{"formula": "InGa2Al3P6", "sg": "#115", "xc": "HSE06", "calculated largest gap near E_F [eV]": 2.252, "calculated HOMO-LUMO gap [eV]": 2.252}
{"formula": "orthorhombic perovskite scandium orthoaluminate", "xc": "LDA", "calculated largest gap near E_F [eV]": 4.596, "calculated HOMO-LUMO gap [eV]": 4.596}
{"formula": "CsSrF3 (cesium strontium trifluoride)", "sg": "#127", "case": "neutral F vacancy (4-fold site), simulation box of 40 atoms", "xc": "HISS", "calculated largest gap near E_F [eV]": 7.227, "calculated HOMO-LUMO gap [eV]": 1.462, "M_tot per cell [Bohr magnetons]": 1, "maximum local spin moment [Bohr magnetons]": 0.026}
{"formula": "BaMgS2O8", "sg": "#148", "xc": "DD-PBE0", "calculated largest gap near E_F [eV]": 10.30, "calculated HOMO-LUMO gap [eV]": 10.30}
{"formula": "Cd3Zn2S5", "sg": "C2", "xc": "DD-r²SCANH", "calculated largest gap near E_F [eV]": 2.998, "calculated HOMO-LUMO gap [eV]": 2.998}
{"formula": "magnesium metasilicate post-perovskite", "case": "Mg-site Cr, substitution level 1/12", "measured": "undoped MgSiO3 (enstatite, Pbca): band gap 8.8 eV (300 K, normal-incidence specular reflectance)", "xc": "HSE06", "calculated largest gap near E_F [eV]": 3.866, "calculated HOMO-LUMO gap [eV]": 3.866, "M_tot per cell [Bohr magnetons]": 4, "maximum local spin moment [Bohr magnetons]": 3.328}
{"formula": "HCrO2", "sg": "#9", "case": "neutral O vacancy (site 2 of 2), simulation box of 32 atoms", "measured": "HCrO2 (phase not stated): optical gap 3.0 eV (n-type inner layer of passive film on Cr, pH 8.5 buffer, photocurrent spectroscopy)", "xc": "r²SCAN+rVV10", "calculated largest gap near E_F [eV]": 1.325, "calculated HOMO-LUMO gap [eV]": 1.325}
{"formula": "Ca4Al6O13 (C4A3)", "sg": "#217", "case": "Al-site As, dopant: As, 16.7%", "xc": "HSE06", "calculated largest gap near E_F [eV]": 4.707, "calculated HOMO-LUMO gap [eV]": 4.707}
{"formula": "Zr3S2Se4", "case": "neutral Se vacancy (site 2 of 2) in a sheet, simulation box of 27 atoms", "xc": "mBEEF", "calculated largest gap near E_F [eV]": 1.447, "calculated HOMO-LUMO gap [eV]": 0.000}
{"formula": "Sr2ScBiO6", "sg": "#14", "case": "Sr-site Ba, substitution level 1/8", "xc": "HSE06", "calculated largest gap near E_F [eV]": 3.824, "calculated HOMO-LUMO gap [eV]": 3.824}
{"formula": "In3AlP2As2", "sg": "Amm2", "case": "N substituting for As, 1 in 8", "xc": "HSE06", "calculated largest gap near E_F [eV]": 0.833, "calculated HOMO-LUMO gap [eV]": 0.833}
{"formula": "BaO3", "sg": "#41", "xc": "PBEsol", "calculated largest gap near E_F [eV]": 2.397, "calculated HOMO-LUMO gap [eV]": 2.397}
{"formula": "CsB3H8 (cesium octahydridotriborate)", "sg": "#63", "case": "B-site C (5-fold site), substitution level 1/18", "xc": "r²SCAN+D3(BJ)", "remark": "doubtful", "calculated largest gap near E_F [eV]": 2.470}
{"formula": "Si (elemental silicon)", "sg": "#11", "case": "substitutional Ga (site 6 of 9), substitution level 1/36", "measured": "undoped Si (diamond cubic, Fd-3m): band gap 1.12 eV (300 K, absorptance spectroscopy with Tauc analysis)", "xc": "r²SCAN", "calculated largest gap near E_F [eV]": 0.784, "calculated HOMO-LUMO gap [eV]": 0.000}
{"formula": "FrScSe2", "sg": "P63/mmc", "case": "Cs substituting for Fr, 1 in 8", "xc": "HISS", "calculated largest gap near E_F [eV]": 2.636, "calculated HOMO-LUMO gap [eV]": 2.636}
{"formula": "CoCuF6", "sg": "#12", "case": "Cu-site Cd, substitution level 1/4", "xc": "HISS", "remark": "doubtful: the run may have ended in a false, metastable or unconverged electronic or spin state", "calculated largest gap near E_F [eV]": 1.641, "calculated HOMO-LUMO gap [eV]": 0.079, "M_tot per cell [Bohr magnetons]": 17}